Calculated properties

According to DFT (r2SCAN), Sn3Si2C (space group Cm) has a ρ of 5.187 g/cm3, a mean nearest-neighbor separation of 2.193 Å and an average distance between Sn and its 2 nearest neighbours of 2.505 Å.

At the MACE-MPA-0 (machine-learned potential) level, Zn₃Si (space group No. 194) (remark: doubtful: the cell is unstable against strain in DFT) shows a c11 of 87.78 GPa, a c12 of 89.89 GPa, a c13 of 49.72 GPa, a c33 of 80.21 GPa and a c44 of -1.88 GPa.

At the AM05 level, ordered PbS₀.₇₅Se₀.₂₅ (space group No. 12) (remark: doubtful: the gap is so narrow that the bands may be inverted) shows a CBM effective mass of 0.13 m_e.

According to PBE0-1/3, BN (space group No. 216) (-1.5% [111] uniaxial strain) has a calculated minimum direct energy gap of 12.04 eV. Experimentally, BN (hexagonal (h-BN), P63/mmc) has a smallest direct gap of 6.4 eV (film, 300 K, photocurrent spectroscopy).